Simulation summary

compound & symmetry & experimental value & theory & volume [Å^3/atom] \\
\hline
Mg$_{2}$TeS & Cm & - & LDA & 27 \\
indium (In) & I4/mmm & volume = 26.02 Å³/atom (diffraction) & LDA & 25 \\
TaPtRhZn & I-4m2 & - & r²SCAN & 15 \\
PdPtH$_{6}$ & R$\bar{3}$ & - & PET-MAD-S 1.6 (machine-learned potential) & 8 \\